Simulation summary

| compound | symmetry | case | method | remark | result | experiment |
|---|---|---|---|---|---|---|
| tetragonal Lu2O8PbU | #119 | - | HSE | - | V/N 12.0 A^3/atom | - |
| trigonal KPTe2Y2 | #164 | - | r2SCAN+rVV10 | - | bulk modulus K 46 GPa | - |
| rhombohedral Al7Ta6 | #166 | - | r²SCAN | - | V/N 16.1 A^3/atom | - |
| hexagonal boron nitride (BN) | #186 | (11-20) surface plane | r2SCAN+D4 | - | surface energy γ 2.96 J m⁻² | - |
| monoclinic Cl2Cs2HfI4 | #12 | - | r2SCAN+rVV10 | - | computed bandgap 2.53 eV | - |
| tetragonal Al2Ni5Pd | #123 | - | r²SCAN | - | D_calc 8.12 g/cm3; E_hull (compound itself excluded from the hull) 44 meV per atom; E_coh 4.75 eV per atom; total density of states (TDOS) at E_F 0.54 per eV per atom | - |
| LiAgMgZn3Al2O8 | P1 | - | r²SCAN | - | V/N 11.7 A^3/atom | - |
| tetragonal Nb5S4Si2 | #140 | - | r²SCAN | - | magnetic moment per atom 0.00 μB per atom | - |
| AgAuSe | P21/m | (10-1) surface | r²SCAN | - | valence band maximum below the vacuum level 5.35 eV | - |
| trigonal Al2BeCo3 | #164 | (10-13) surface plane, no spin | r²SCAN | - | surface energy γ 2.93 J m⁻² | - |
| hexagonal SSe3W2 | #194 | - | r2SCAN+rVV10 | - | E_form -0.69 eV per atom | - |
| tetragonal Ga2NiRhSr | #129 | (001) surface plane | r²SCAN | on the first side of (001), C next to Ni and Sr, H to Ni | E_a(CH4(g) dissociative adsorption, r2SCAN) 0.77 eV; r²SCAN barrier height ΔE‡ for dissociating adsorbed CH4 0.89 eV; E_TS for CH4 dissociation in r2SCAN 0.77 eV | - |
| orthorhombic Ge3Nd2Ni | #44 | (112) surface plane | r²SCAN | on the NiGe side of (112), next to Nd and Ni | E_ads(dissociated CH4, adjacent fragments, r2SCAN) -0.07 eV | - |
| LaCoGe3 | I4mm | - | r²SCAN | - | V/N 18.6 A^3/atom | volume = 18.67 Å³/atom (diffraction) |
| trigonal AlBr6LiNi | #149 | - | HSE | - | computed smallest direct band-gap energy E_g,dir 3.71 eV; computed band gap including spin-orbit coupling 3.51 eV | - |
| tetragonal CrN3Ti2 | #139 | - | r²SCAN | - | V/N 9.3 A^3/atom | - |
| triclinic AlInS2Se4Si2 | #1 | - | HSE06 with spin-orbit coupling | - | difference between the direct and fundamental band gaps (HSE06+SOC) 0.17 eV; HSE06 band gap reduction due to spin-orbit coupling 0.03 eV | - |
| orthorhombic titanium monosulfide (TiS) | #59 | - | r2SCAN+rVV10 | - | shear modulus G 91 GPa; Young's modulus (Y) 223 GPa | - |
| tetragonal Al2CuLiS4 | #82 | point defect Ni_Cu | r2SCAN, against HSE06's band edges | - | donor transition level below the conduction band minimum 2.49 eV; E_A − E_V 2.90 eV; depth ΔE of the deepest defect level from the closer of E_c and E_v 1.14 eV; acceptor-related emission peak energy 2.22 eV; classical capture barrier 4.60 eV | - |
| orthorhombic Al4As6Ga5P2Sb | #44 | - | HSE | - | computed smallest direct band-gap energy E_g,dir 1.15 eV; computed band gap including spin-orbit coupling 1.11 eV; D_calc 4.38 g/cm3; E_hull (compound itself excluded from the hull) 20 meV per atom | - |
| hexagonal NiZn3 | #194 | (10-10) surface plane, no spin | r²SCAN | - | WF 4.44 eV | - |
| trigonal Cl3GaSe8Ti4 | #156 | - | r2SCAN+rVV10 | - | E_form -1.28 eV per atom | - |
| tetragonal AcRhSi3 | #107 | (100) surface plane | r²SCAN | - | WF 3.66 eV | - |
| monoclinic PdSn3Y3 | #12 | - | r²SCAN | - | computed bandgap 0.00 eV | - |
| monoclinic NTaTi | #11 | - | r²SCAN | - | D_calc 10.49 g/cm3; E_hull (compound itself excluded from the hull) 47 meV per atom; E_coh 7.07 eV per atom; total density of states (TDOS) at E_F 0.25 per eV per atom | - |
| monoclinic NNbO7Rb4Sr2Zr | #7 | - | r2SCAN+rVV10 | - | D_calc 5.08 g/cm3; E_hull (compound itself excluded from the hull) 39 meV per atom; E_coh 5.26 eV per atom | - |
| monoclinic Hf2O6Ti | #14 | - | derived from HSE06, and from the study of self-trapping (r2SCAN, with the carrier's self-interaction removed), with any spin-orbit correction | - | computed electron polaron level relative to the valence band maximum, with any spin-orbit correction to E_g 2.85 eV | - |
| cubic Ge3Th4 | #220 | (321) surface plane | r²SCAN | - | surface energy γ 1.34 J m⁻² | - |
| monoclinic Au3Pt13Zr4 | #12 | - | r²SCAN | - | magnetic moment per atom 0.00 μB per atom | - |
| triclinic BBaN7O2Si5 | #1 | - | HSE | - | computed bandgap 5.44 eV | - |
| tetragonal Br2CuOY | #129 | - | r²SCAN | - | E_form -2.07 eV per atom | - |
| Ga3BAs4 | I-42m | - | r²SCAN | - | bulk modulus K 85 GPa | - |